DFT-r2SCAN run on Ca2Ta15O32 (R-3) finished: formation energy from the elements = -2.96 eV/atom
DFT-HSE06 run on CrVO4-type indium orthovanadate (remark: without LO-TO splitting) finished: highest Γ-point phonon frequency = 978 1/cm; vs measured: highest zone-centre phonon = 918 cm⁻¹ (Raman)
DFT-r2SCAN run on CaTe3O8 (P42/m) finished: electronic contribution to the dielectric constant from r2SCAN = 4.77
DFT-r2SCAN run on Al4SiC4 (011) (Pnma) finished: valence band maximum below the vacuum level = 4.26 eV
DFT-r2SCAN run on Li2Cd5O5 (102) (Amm2) finished: surface energy per unit area = 0.94 J/m2
r²SCAN+rVV10 run on Ba2PdCu (R3m) finished: magnetic moment per atom = 0.00 μB per atom
r²SCAN+rVV10 run on HfZn3 (Cmcm), NM calculation finished: volumetric mass density = 10.03 g/cc, cohesive energy (E_coh) = 3.18 eV/atom, total DOS at the Fermi energy = 0.339 per eV per atom
Boltzmann equation in r²SCAN, with Ca's mass set to 20 run on Ca2TiSnSi2O10 (P-1), temperature: 300, mass of: Ca, mass: 20.0 finished: κ_l,avg (300 K, BTE, r2SCAN, mass of one element modified) = 2.96 W/m·K, maximum directional κ_L at 300 K from the r2SCAN phonon Boltzmann transport equation with one element's mass modified = 3.36 W/m·K, r2SCAN BTE phonon thermal conductivity κ_ph in the direction of poorest heat conduction at 300 K, with one element assigned a different mass = 2.36 W/m·K, κ_L,max/κ_L,min at 300 K (r²SCAN, BTE, mass of one element modified) = 1.42, r2SCAN BTE isotope-pure κ_ph at T = 300 K, averaged over directions, with one element assigned a different mass = 2.97 W/m·K, average phonon linewidth-to-frequency ratio at 300 K from the r2SCAN Boltzmann transport equation with the mass of one element modified = 4.70 %
DFT-r2SCAN run on antiperovskite Y3TlC (Pm-3m) finished: magnetic moment per atom = 0.00 μB per atom
DFT-HSE06 run on Co2Mn3O8 (Pmn2_1) finished: computed smallest valence-to-conduction band separation at the same k-point = 2.29 eV
DFT-r2SCAN run on Tc2MnSi (Fm-3m) finished: magnetic moment per atom = 0.00 μB per atom
r²SCAN+rVV10 run on TaRhGe (Pnma) finished: formation energy from the elements = -0.61 eV/atom
DFT-r2SCAN run on Li2ThN2 (P-3m1) finished: volumetric mass density = 7.00 g/cc, formation energy with respect to competing phases = -114 meV atom⁻¹, cohesive energy (E_coh) = 4.95 eV/atom; vs measured: Li2ThN2 (P-3): density = 6.95 g/cm³ (X-ray density)
r²SCANh run on BaPd2S4 (P2_1/m) finished: formation energy from the elements = -1.05 eV/atom
DFT-r2SCAN run on Ti3W2O12 (Pbcn) finished: degree of cancellation of the positive thermal expansivity contribution by negative-γ phonon modes at T = 300 K (r2SCAN meta-GGA) = 377 %, highest linear thermal expansivity over all directions at 300 K from r2SCAN = -6.4 ×10⁻⁶ K⁻¹, r²SCAN coefficient of thermal expansion along the direction of lowest expansion at 300 K = -9.1 ×10⁻⁶ K⁻¹, lowest axial thermal expansion coefficient α_min at 300 K from r²SCAN = -9.1 ×10⁻⁶ K⁻¹
vdW-DF-cx run on half-Heusler TiFeSb finished: magnetic moment per atom = 0.32 μB per atom
DFT-r2SCAN run on Ga2VO4 (Imma) finished: shear modulus μ = 80 GPa, Young's modulus (Y) = 212 GPa
DFT-r2SCAN run on perovskite LaTmO3 finished: volumetric mass density = 8.03 g/cc, formation energy with respect to competing phases = -4 meV atom⁻¹
HSEsol run on CuHgMn2O6 (P-1) (remark: the magnetic order is undecided) finished: magnetic moment per atom = 0.00 μB per atom
DFT-r2SCAN run on Nd3NiTe (P2_1/m) finished: formation energy from the elements = -0.77 eV/atom
DFT-r2SCAN run on CaHo2Zn3 (102) (P4/mmm) finished: surface energy per unit area = 1.17 J/m2
r²SCAN+rVV10 run on Sb2AsTe (10-17) (R-3m) (remark: perhaps lowered by a distortion) finished: surface energy per unit area = 0.33 J/m2
DFT-r2SCAN run on PrPt8P2 (010) (C2/m) finished: surface energy per unit area = 1.53 J/m2
DFT-r2SCAN run on Hf3GeO8 (001) (I-42m) finished: surface energy per unit area = 1.38 J/m2